Task: estimate the DFT (PBE) result for Pb2GeSiO8 (space group Pm).
Answer: calculated Eg^dir 0.319 eV

Task: estimate the PBE0 result for TiPBr (space group No. 187) (remark: doubtful: the step to a band edge, which was taken from another method's bands, may not hold here).
Answer: calculated Eg^dir 1.538 eV

Q: What does rev-vdW-DF2 give for ordered BiTe0.5Se0.5 (space group No. 156) (remark: doubtful: the gap is so narrow that the bands may be crossed or inverted)?
A: The calculated Eg^dir is 0.114 eV.

Q: What does PBE0 give for CdSn3O4 (space group No. 8) (constrained to the Sn3GeO4 lattice)?
A: The calculated Eg^dir is 2.680 eV.

Q: What does DFT (PBEsol) give for ordered Si0.5Ge0.5 (space group No. 166)?
A: The calculated Eg^dir is 0.850 eV.

Task: estimate the DFT (PBEsol) result for TiSnPb2O6 (space group No. 99) (-3% strain along the [100] axis, no transverse cell relaxation).
Answer: calculated Eg^dir 2.253 eV

Q: What does hybrid DFT (HSE06) give for TiSiO4 (space group No. 216)?
A: The calculated Eg^dir is 5.756 eV.

Q: What does AM05 give for ordered PbS0.5Se0.5 (space group No. 166)?
A: The calculated Eg^dir is 0.292 eV.
When PbS0.5Se0.5 (alloy, Fm-3m) is measured, the band gap is 0.33 eV (300 K).

Task: estimate the HSE06@PBE result for Ga5InP3As3 (space group No. 156).
Answer: calculated Eg^dir 1.196 eV

Task: estimate the DFT (LDA) result for AlGaIn2S6 (space group No. 187).
Answer: calculated Eg^dir 0.373 eV

Q: What does WC give for Mg3Cd4HgSe8 (space group Pm)?
A: The calculated Eg^dir is 0.779 eV.

Task: estimate the PBE0@PBE result for LuTaO4 (space group R-3m).
Answer: calculated Eg^dir 5.629 eV

Q: What does DFT (PBEsol) give for Ga2ZnSe4 (space group No. 40) (under biaxial strain of +1% in the (001) plane)?
A: The calculated Eg^dir is 0.739 eV.
Measurements on unstrained Ga2ZnSe4 (defective stannite, I-42m) find a band gap of 2.32 eV (single crystal, 298 K, optical absorption).

Q: What does HSE03 give for rutile SnO2 (space group No. 136)?
A: The calculated Eg^dir is 2.496 eV.
Measurements on it find a band gap of 3.6 eV (bulk).

Task: estimate the DFT (r2SCAN) result for a freestanding sheet of GeTe.
Answer: calculated Eg^dir 1.012 eV

Task: estimate the r2SCAN0 result for GaSc2N3 (space group P3m1).
Answer: calculated Eg^dir 4.261 eV

Q: What does DFT (r2SCAN) give for SnGe2SiO8 (space group No. 10) (under biaxial strain of -0.5% in the (001) plane)?
A: The calculated Eg^dir is 2.546 eV.

Q: What does PBE0@PBE give for rock-salt NaBr (space group No. 225) (+3% uniaxial strain parallel to [001])?
A: The calculated Eg^dir is 5.889 eV.
Experiment gives unstrained NaBr (Fm-3m) a band gap of 7.1 eV.

Q: What does HSEsol give for BiOBr (space group No. 62) ((001)-plane biaxial strain: +2.25%, cell clamped out of plane)?
A: The calculated Eg^dir is 3.758 eV.
In the lab, unstrained BiOBr (P4/nmm) shows a smallest direct gap of 3.0 eV (293 K, optical absorption).

Task: estimate the DFT (PBE) result for HfGeO4 (space group No. 65).
Answer: calculated Eg^dir 1.551 eV

Task: estimate the HSE03 result for SnC (space group No. 186) (input structure in space group P63mc).
Answer: calculated Eg^dir 1.453 eV

Task: estimate the HSE06@PBE result for a sheet of TlGaSSe.
Answer: calculated Eg^dir 2.264 eV

Q: What does SCAN give for Al3InB2N6 (space group No. 156)?
A: The calculated Eg^dir is 1.319 eV.

Q: What does PBE0 give for Ge2Bi2Te5 (space group No. 160) (under biaxial strain of +2.25% in the (0001) plane) (remark: doubtful: the step to a band edge, which was taken from another method's bands, may not hold here)?
A: The calculated Eg^dir is 0.700 eV.

Q: What does HSE06@PBE give for PtCaO3 (space group No. 63) (pressurized to 4 GPa)?
A: The calculated Eg^dir is 3.023 eV.

Q: What does GLLB-SC give for Ge2SbScTe5 (space group No. 156) (-1% uniaxial strain parallel to [1-100])?
A: The calculated Eg^dir is 0.672 eV.

Task: estimate the B3LYP result for GaAl3As4 (space group Pm).
Answer: calculated Eg^dir 2.246 eV
Experiment gives Ga0.25Al0.75As (alloy, F-43m) a smallest direct gap of 2.42 eV (300 K, Schottky barrier photoresponse).

Task: estimate the mBJ result for ordered Hf0.5Ti0.5O2 (space group No. 115) (constrained to the HfSnO4 lattice).
Answer: calculated Eg^dir 3.167 eV

Q: What does HSE06@PBE give for fluorite-type SrCl2?
A: The calculated Eg^dir is 6.819 eV.
Experiment gives it a band gap of 7.5 eV (Cl K and L2).

Task: estimate the PBE0@PBE result for Ga2InBN4 (space group No. 156).
Answer: calculated Eg^dir 2.708 eV

Task: estimate the DFT (PBEsol) result for tetragonal TiPbO3.
Answer: calculated Eg^dir 2.750 eV

Q: What does r2SCAN+rVV10 give for bismuthinite (Bi2S3) (space group No. 62)?
A: The calculated Eg^dir is 1.633 eV.
Experiment gives Bi2S3 (Pnma) a smallest direct gap of 1.7 eV (electrodeposited film).